Benchmark for CsSn2Cl5 (I4/mcm)

### Lattice constant a
| source | value | notes |
|---|---|---|
| r²SCAN | 8.181 Å | calculated |
| PBE | 8.228 Å | calculated |
| lab | 8.153 Å | diffraction |

### Lattice constant c
| source | value | notes |
|---|---|---|
| r²SCAN | 15.17 Å | calculated |
| PBE | 15.56 Å | calculated |
| lab | 14.882 Å | diffraction structure refinement |

### Volume
| source | value | notes |
|---|---|---|
| PBEsol | 29.6 Å³/atom | calculated |
| PET-OMAD-S (machine-learned potential) | 29.39 Å³/atom | calculated |
| HSEsol | 30.17 Å³/atom | calculated |
| r²SCAN | 31.68 Å³/atom | calculated |
| PBE | 33.12 Å³/atom | calculated |
| r²SCAN+rVV10 | 30.03 Å³/atom | calculated |
| PET-OMat-S (machine-learned potential) | 33.04 Å³/atom | calculated |
| lab | 30.91 Å³/atom | diffraction |